Rb2SICl3Br2 in Fmm2; PBEsol+D3(BJ) (remark: doubtful: it includes the strain energy of another functional's geometry); E_form -1.17 eV per atom
Rb2TlRhF6 in Fm-3m; PBEsol+DMFT; maximum long-time d-shell magnetic moment in the paramagnetic phase 0.037 μB; largest instantaneous d-shell moment m_inst 0.820 μB
LaAlIn2O6 in R-3; DFT-r2SCAN; electron effective mass 0.40 m_e
AgAlSeTe in I2_12_12_1; PET-OMat-S (machine-learned potential); E_form -0.48 eV per atom
germanium carbide in P4_2/mnm; GFN1-xTB (tight binding); calculated direct band gap 2.991 eV
GaAl2BP4 in Amm2; r2SCAN+D4 (remark: doubtful: it includes the strain energy of another functional's geometry); E_form -0.43 eV per atom
Ta3Cu in P4/mmm; DFT-PBEsol; average volume per atom 16.2 Å^3/atom
wurtzite zinc sulfide in P6_3mc, -3% axial strain in the [1-100] direction; M05-2X; calculated direct band gap 5.734 eV [measured: unstrained ZnS (2H, P63mc): band gap 3.91 eV (2 K, gap at Gamma)]
Ga6PAs3Sb2 in P-4m2; PET-OMat-S (machine-learned potential); E_form -0.25 eV per atom
Ge7Sn in Cm; DFT-PBEsol (remark: without LO-TO splitting); top zone-centre optical mode 277 1/cm [measured: Ge0.875Sn0.125 (alloy, diamond cubic, biaxially strained, Fd-3m): highest zone-centre phonon 291.1 cm⁻¹ (film, 300 K, Raman spectroscopy)]
Ra2AsI in R-3m; rev-vdW-DF2 (remark: without LO-TO splitting); top zone-centre optical mode 128 1/cm
K2PdS2 in Cmc2_1; DFT-r2SCAN; average volume per atom 24.9 Å^3/atom
InGa2NSb2 in Cm; PET-MAD-S 1.6 (machine-learned potential); E_form -0.02 eV per atom
CaLaIn4 in Imm2; BEEF-vdW; average volume per atom 29.1 Å^3/atom
TiNbAgAl5 in P4/mmm; PET-OMat-S (machine-learned potential); wavenumber of the lowest-lying optical phonon at the Brillouin zone centre (negative if imaginary) 47.46 1/cm
Cd2Zn3Te5 in I-4m2; MACE-MPA-0 (machine-learned potential); wavenumber of the lowest-lying optical phonon at the Brillouin zone centre (negative if imaginary) 30.27 1/cm
AgCuHfSe3 in Cmcm; DFT-HSE06; calculated direct band gap 0.989 eV
CaMg5Se6 in C2/m; DFT-PBEsol; E_form -1.38 eV per atom
BaCu2GeSe4 in I222, -1.5% (001) biaxial strain; DFT-r2SCAN (remark: without LO-TO splitting); top zone-centre optical mode 283 1/cm
B19 MoIr in Pmma, -3% [001] uniaxial strain, lateral dimensions fixed; MACE-MPA-0 (machine-learned potential) (remark: without LO-TO splitting); top zone-centre optical mode 220 1/cm
calcium thioaluminate in R-3m, +4.5% [1-100]/[0001] shear strain; r2SCAN+D3(BJ); wavenumber of the lowest-lying optical phonon at the Brillouin zone centre (negative if imaginary) 54.56 1/cm
Cs4H4TeS3 in Cm; DFT (LDA) (remark: doubtful: it includes the strain energy of another functional's geometry); E_form -0.69 eV per atom
Al2CTe in P-4m2; DFT (LDA); electronic DOS in a window of about ±0.2 eV centered on the Fermi energy 0.193 states/eV per atom; mean carrier speed at the Fermi energy 4.479 10⁵ m/s
KTbS2 in R-3m; DFT-PBEsol; largest local spin magnetic moment μ_spin 5.865 μB